With HSE06, we obtain for Li2Be(CN2)2 (I-42d) a computed direct band gap of 5.58 eV, a volumetric mass density of 1.54 g/cm3 and an energy relative to competing phases of 11 meV atom⁻¹.

As measured, TaKO3 (Pm-3m) has a refractive index of 2.2256 (single crystal, at 633 nm, refractive index at 1539 nm). Calculations on TaKO3 (Pm-3m) with r2SCAN, of the electrons alone, at long wavelengths yield a RI of 2.215 and a birefringence of 0.000.

With r2SCAN+rVV10, we obtain for AgKI2 (C2/c) an average volume per atom of 37.9 Å^3/atom.

Calculations on Ba6Te4O12Br4 (C2/m) with r2SCAN+rVV10 yield a heat of formation of -2.29 eV per atom.

With r2SCAN, we obtain for BiTl3 (R-3m) a volumetric mass density of 11.04 g/cm3, a cohesive energy of 2.12 eV per atom and a density of states at the Fermi energy of 0.469 per eV per atom.

Calculations on SnPdMgY (F-43m) with r2SCAN yield an energy width of the hyperbolic regime of 0.00 eV, a CIELAB chroma C*_ab of 18, a lightness in CIE L*a*b* colour space of 80, a CIELAB red–green component of -7, a CIE b* of 16 and a smallest principal value of ħω_p of 4.94 eV.

With r2SCAN, we obtain for LiCd (Pm-3m) a heat of formation of -0.24 eV per atom.

When BiAsO4 (P21/c) is measured, the volume is 13.35 Å³/atom (diffraction). With r2SCAN, we obtain for BiAsO4 (P4/nbm) an average volume per atom of 12.6 Å^3/atom.

Calculations on HoCu3Cl6 (R3) with HSE06 (remark: 4f levels left out) yield a computed electronic band gap of 4.39 eV.

Calculations on gamma-CuTi with phonons alone in PBEsol, at 300 K yield an electron MFP at 300 K of 6.8 nm.

Calculations on Ag3CsS2 (C2/m) with HSE06 yield a computed electronic band gap of 1.31 eV.

With r2SCAN, we obtain for Cu3Se8 (R-3) a magnetic moment of 0.00 μ_B/atom.

Calculations on D024 Pt3Ti (P63/mmc) (wavelength: 633, thickness: 10) with r2SCAN yield a CIE b* of -5, a CIELAB chroma C*_ab of 5, an integrated solar absorptance A_sol of an optically flat surface of 39 %, a visible light transmittance of a film 10 nm thick of 9 %, an energy width of the hyperbolic regime of 0.00 eV and a reflectance contrast between polarisations at 633 nm of 0 points.

Calculations on Ba3N2H4 (R-3m) with HSE06 yield a computed direct band gap of 2.66 eV.

With PBEsol, we obtain for V2CP MAX phase (P63/mmc) a ρ_el-ph (T = 300 K, lowest-resistivity direction) of 15.56 micro-ohm cm, a ρ_max/ρ_min over crystal directions of 1.36, a phonon contribution to the electrical resistivity at 77 K (Ziman formula) of 1.04 micro-ohm cm, a temperature coefficient of resistivity (TCR) due to electron-phonon scattering at 300 K of 0.457 % per K, an electron momentum relaxation time at 300 K (Drude model) of 14.7 fs and a ħω_p (PBEsol) of 4.20 eV.

With r2SCAN+U, we obtain for KNiIO6 (P312) an average volume per atom of 14.3 Å^3/atom.

Calculations on Cd3MgLiP3 (Cm) with r2SCAN yield an electronic part of the relative permittivity at the r²SCAN level of 9.49.

With r2SCAN, we obtain for TiLa2O4S (Imm2) a magnetic moment of 0.00 μ_B/atom.

With r2SCAN, we obtain for SnSiF6 (P1) a magnetic moment of 0.00 μ_B/atom.

With r2SCAN, we obtain for PbGaO5P (P212121) an average volume per atom of 13.3 Å^3/atom.

When Ag2Se (P212121) is measured, the formation enthalpy is -9 kcal/mol (298 K). With r2SCAN+rVV10, we obtain for Ag2Se (P63/mmc) a heat of formation of -0.02 eV per atom.

With HSE06+D3, we obtain for AgSbI4 (C2/m) a heat of formation of -0.30 eV per atom.

With r2SCAN, for the best-conducting or the mean polarisation, we obtain for LaPtSn (P-62m) (wavelength: 633, thickness: 10) an E_pl of the lowest plasmon mode (best-conducting or average polarization) of 13.48 eV.

In experiments on CdSb2O6 (P-31m), the optical gap is 3.48 eV (at an unstated temperature, from a diffuse-reflectance Tauc plot, on a powder). Calculations on CdSb2O6 (P-31m) with DD-r2SCANH with spin-orbit coupling yield a computed electronic band gap of 4.76 eV.